Crystal & Space group & Case & Functional & Remark & Result & experiment \\
\hline
rhombohedral N$_7$Sc$_4$Y$_3$ & R$\bar{3}$m, rhombohedral & R$\bar{3}$m ordered phase, 43% dissimilar pairs & MACE-MPA-0+D3(BJ) (machine-learned potential) & - & Hill shear modulus 150.5 GPa; polycrystalline Young's modulus (Hill) 358.6 GPa; configurational energy (R3m ordering taken as zero) -3.499 meV per atom; ν$_H$ 0.191; v$_L$ (polycrystal) 8.780 km s⁻¹; transverse sound velocity v$_t$ of the polycrystalline aggregate 5.425 km s⁻¹ & - \\
wurtzite AsIn & - & - & WC & doubtful & Hill shear modulus 23.10 GPa; polycrystalline Young's modulus (Hill) 60.83 GPa; C$_{11}$ 88.09 GPa; C$_{12}$ 46.03 GPa; C$_{13}$ 30.81 GPa; C$_{33}$ 106.9 GPa & AsIn (F-43m): shear modulus 28 GPa, Young's modulus 74 GPa \\
cubic O$_3$SrTi & - & - & DFT-PBE & - & Hill shear modulus 108.7 GPa; polycrystalline Young's modulus (Hill) 268.6 GPa; C$_{11}$ 312.9 GPa; C$_{12}$ 97.95 GPa; C$_{44}$ 109.5 GPa & shear modulus 116.8 GPa, Young's modulus 267 GPa, C11 315 GPa (cubic perovskite, single crystal, 300 K, resonant ultrasound spectroscopy), C12 105 GPa (cubic), C44 120.8 GPa (cubic perovskite, single crystal, 295 K, resonant ultrasound spectroscopy) \\
monoclinic CdHgS$_2$Se$_2$Sn & C2, monoclinic & - & PET-OMAD-S (machine-learned potential) & - & Hill shear modulus 13.33 GPa; polycrystalline Young's modulus (Hill) 34.16 GPa & - \\
tetragonal NiSi$_2$Zr & P4mm, tetragonal & - & PET-OMat-S (machine-learned potential) & - & Hill shear modulus 57.96 GPa; polycrystalline Young's modulus (Hill) 148.9 GPa; maximum zone-centre vibrational frequency of the computational cell 338.4 cm⁻¹ & - \\
cubic Hf$_5$N$_8$Si & F$\bar{4}$3m, cubic & - & PET-OMAD-S (machine-learned potential) & - & Hill shear modulus 106.2 GPa; polycrystalline Young's modulus (Hill) 275.7 GPa; C$_{11}$ 356.3 GPa; C$_{12}$ 163.4 GPa; C$_{44}$ 113.2 GPa; ν$_H$ 0.298 & - \\
orthorhombic Al$_3$AsGa$_2$N$_4$ & Imm2, orthorhombic & - & MACE-MPA-0 (machine-learned potential) & - & Hill shear modulus 65.33 GPa; polycrystalline Young's modulus (Hill) 169.5 GPa; ν$_H$ 0.297; empirically predicted hardness H$_V$ 9.865 GPa; v$_L$ (polycrystal) 7.129 km s⁻¹; transverse sound velocity v$_t$ of the polycrystalline aggregate 3.829 km s⁻¹ & - \\
trigonal MoNi$_2$Rh & P3m1, trigonal & - & SevenNet-0 (machine-learned potential) & - & Hill shear modulus 51.26 GPa; polycrystalline Young's modulus (Hill) 144.5 GPa; C$_{11}$ 352.5 GPa; C$_{12}$ 282.9 GPa; C$_{13}$ 176.5 GPa; C$_{33}$ 412.3 GPa & - \\
Cd3Zn3P4 & P-43m & - & PET-OMat-S (machine-learned potential) & - & Hill shear modulus 17.01 GPa; polycrystalline Young's modulus (Hill) 46.31 GPa; C$_{11}$ 90.55 GPa; C$_{12}$ 38.24 GPa; C$_{44}$ 12.66 GPa & - \\
tetragonal Ba$_2$O$_6$PbSn & P4/mmm, tetragonal & - & MACE-MPA-0 (machine-learned potential) & - & Hill shear modulus 66.91 GPa; polycrystalline Young's modulus (Hill) 168.6 GPa; C$_{11}$ 204.9 GPa; C$_{12}$ 80.84 GPa; C$_{13}$ 66.27 GPa; C$_{33}$ 217.0 GPa & - \\
trigonal C$_2$NbSn & P$\bar{3}$m1, trigonal & - & PET-OMAD-S (machine-learned potential) & - & Hill shear modulus 61.21 GPa; polycrystalline Young's modulus (Hill) 159.7 GPa; C$_{11}$ 284.3 GPa; C$_{12}$ 187.6 GPa; C$_{13}$ 66.43 GPa; C$_{33}$ 146.7 GPa & - \\
CdZnS2 & P3m1 & - & vdW-DF-cx & - & Hill shear modulus 21.80 GPa; polycrystalline Young's modulus (Hill) 59.08 GPa; C$_{11}$ 93.33 GPa; C$_{12}$ 55.15 GPa; C$_{13}$ 48.57 GPa & - \\
PbGeSi10 & Cm & - & MACE-MPA-0 (machine-learned potential) & - & Hill shear modulus 37.46 GPa; polycrystalline Young's modulus (Hill) 96.24 GPa; ν$_H$ 0.285; v$_L$ (polycrystal) 5.948 km s⁻¹; transverse sound velocity v$_t$ of the polycrystalline aggregate 3.264 km s⁻¹; Debye temperature derived from elastic moduli 386.2 K & - \\
orthorhombic HfNTi & Pmn2$_1$, orthorhombic & - & PET-OMAD-S (machine-learned potential) & - & Hill shear modulus 110.0 GPa; polycrystalline Young's modulus (Hill) 273.7 GPa & - \\
monoclinic Fe$_2$Mn & C2/m, monoclinic & - & MEAM (force field) & doubtful & Hill shear modulus 40.91 GPa; polycrystalline Young's modulus (Hill) 113.1 GPa; ν$_H$ 0.382; v$_L$ (polycrystal) 5.274 km s⁻¹; transverse sound velocity v$_t$ of the polycrystalline aggregate 2.305 km s⁻¹; Debye temperature derived from elastic moduli 338.7 K & - \\
L12 Al$_3$Y & - & - & PET-OMat-S (machine-learned potential) & - & Hill shear modulus 55.32 GPa; polycrystalline Young's modulus (Hill) 132.1 GPa; C$_{11}$ 146.2 GPa; C$_{12}$ 34.69 GPa; C$_{44}$ 55.01 GPa; ν$_H$ 0.194 & - \\
orthorhombic InNa$_3$O$_2$ & Pmmm, orthorhombic & - & SevenNet-l3i5 (machine-learned potential) & - & Hill shear modulus 20.06 GPa; polycrystalline Young's modulus (Hill) 49.52 GPa; maximum zone-centre vibrational frequency of the computational cell 379.2 cm⁻¹; ν$_H$ 0.234; v$_L$ (polycrystal) 4.126 km s⁻¹; transverse sound velocity v$_t$ of the polycrystalline aggregate 2.432 km s⁻¹ & - \\
cubic AlNb$_6$Pt & Pm$\bar{3}$, cubic & - & PET-OMAD-S (machine-learned potential) & - & Hill shear modulus 63.61 GPa; polycrystalline Young's modulus (Hill) 168.8 GPa; C$_{11}$ 289.1 GPa; C$_{12}$ 99.50 GPa; C$_{44}$ 48.44 GPa; ν$_H$ 0.327 & - \\
GaSb & - & in the unit cell of InSb & PET-OMat-S (machine-learned potential) & - & Hill shear modulus 20.76 GPa; polycrystalline Young's modulus (Hill) 43.39 GPa; C$_{11}$ 37.85 GPa; C$_{12}$ 4.92 GPa; C$_{44}$ 24.24 GPa; ν$_H$ 0.045 & unstrained GaSb (phase not stated): shear modulus 34.2 GPa (isotropic average); unstrained GaSb (sphalerite, F-43m): Young's modulus 76 GPa, Poisson's ratio 0.3 \\
orthorhombic O$_6$PbSrTi$_2$ & Pmm2, orthorhombic & - & MACE-MPA-0 (machine-learned potential) & - & Hill shear modulus 37.23 GPa; polycrystalline Young's modulus (Hill) 91.49 GPa; ν$_H$ 0.229; v$_L$ (polycrystal) 4.292 km s⁻¹; transverse sound velocity v$_t$ of the polycrystalline aggregate 2.545 km s⁻¹; Debye temperature derived from elastic moduli 347.7 K & - \\
cubic Li$_2$NdSm & Fm$\bar{3}$m, cubic & - & PET-OMat-S (machine-learned potential) & - & Hill shear modulus 9.25 GPa; polycrystalline Young's modulus (Hill) 24.82 GPa; C$_{11}$ 28.63 GPa; C$_{12}$ 24.91 GPa; C$_{44}$ 22.69 GPa; ν$_H$ 0.342 & - \\
1T-Cl$_2$V & P$\bar{3}$m1, trigonal & - & PET-OMat-S+D3(BJ) (machine-learned potential) & not the ground state & Hill shear modulus 13.02 GPa; polycrystalline Young's modulus (Hill) 31.91 GPa; C$_{11}$ 78.18 GPa; C$_{12}$ 10.04 GPa; C$_{13}$ 9.44 GPa; C$_{33}$ 13.93 GPa & - \\
FeSi-type RuSi & P2$_1$3, cubic & - & MACE-MPA-0 (machine-learned potential) & - & Hill shear modulus 115.6 GPa; polycrystalline Young's modulus (Hill) 289.5 GPa; C$_{11}$ 300.0 GPa; C$_{12}$ 142.3 GPa; C$_{44}$ 149.4 GPa & - \\
monoclinic AgGa$_2$Li & P2/m, monoclinic & - & MACE-MPA-0 (machine-learned potential) & - & Hill shear modulus 17.09 GPa; polycrystalline Young's modulus (Hill) 45.96 GPa; ν$_H$ 0.345; v$_L$ (polycrystal) 3.356 km s⁻¹; transverse sound velocity v$_t$ of the polycrystalline aggregate 1.632 km s⁻¹; Debye temperature derived from elastic moduli 214.6 K & - \\
monoclinic ordered AlP$_{0.625}$As$_{0.375}$ & Pm, monoclinic & - & SevenNet-0+D3(BJ) (machine-learned potential) & - & Hill shear modulus 31.52 GPa; polycrystalline Young's modulus (Hill) 84.54 GPa & - \\
monoclinic ordered PtGe$_{0.5}$Si$_{0.5}$ & P2$_1$/m, monoclinic & - & MACE-MPA-0 (machine-learned potential) & - & Hill shear modulus 56.29 GPa; polycrystalline Young's modulus (Hill) 152.2 GPa & - \\
tetragonal HfO$_4$W & P4/mmm, tetragonal & - & PET-MAD-S 1.6 (machine-learned potential) & - & Hill shear modulus 145.5 GPa; polycrystalline Young's modulus (Hill) 370.9 GPa; ν$_H$ 0.275; v$_L$ (polycrystal) 6.396 km s⁻¹; transverse sound velocity v$_t$ of the polycrystalline aggregate 3.564 km s⁻¹; Debye temperature derived from elastic moduli 543.0 K & - \\
trigonal AsGaIn$_2$Sb$_2$ & P3m1, trigonal & - & DFT-PBE & doubtful: the k-mesh, or the interpolation on it, may be too coarse & Hill shear modulus 17.18 GPa; polycrystalline Young's modulus (Hill) 45.40 GPa; C$_{11}$ 64.02 GPa; C$_{12}$ 39.62 GPa; ν$_H$ 0.321; empirically predicted hardness H$_V$ 2.595 GPa & - \\
HfTi7Si7Ge & Pm & - & PET-OMat-S (machine-learned potential) & - & Hill shear modulus 88.86 GPa; polycrystalline Young's modulus (Hill) 220.9 GPa; ν$_H$ 0.243; v$_L$ (polycrystal) 7.046 km s⁻¹; transverse sound velocity v$_t$ of the polycrystalline aggregate 4.104 km s⁻¹; Debye temperature derived from elastic moduli 544.8 K & - \\
GeHf3O8 & C2 & - & DFT-PBE & - & Hill shear modulus 15.70 GPa; polycrystalline Young's modulus (Hill) 44.29 GPa; ν$_H$ 0.411; v$_L$ (polycrystal) 5.351 km s⁻¹; transverse sound velocity v$_t$ of the polycrystalline aggregate 2.081 km s⁻¹ & - \\
cubic ordered CsI$_{0.5}$Br$_{0.5}$ & Fm$\bar{3}$m, cubic & - & SevenNet-l3i5 (machine-learned potential) & - & Hill shear modulus 3.27 GPa; polycrystalline Young's modulus (Hill) 8.88 GPa; C$_{11}$ 19.31 GPa; C$_{12}$ 5.83 GPa; C$_{44}$ 1.93 GPa; ν$_H$ 0.357 & - \\
trigonal ordered Cd$_{0.5}$Hg$_{0.5}$Se & P3m1, trigonal & - & MACE-MPA-0 (machine-learned potential) & - & Hill shear modulus 12.81 GPa; polycrystalline Young's modulus (Hill) 34.65 GPa; C$_{11}$ 56.68 GPa; C$_{12}$ 33.68 GPa; C$_{13}$ 25.77 GPa; C$_{33}$ 67.27 GPa & - \\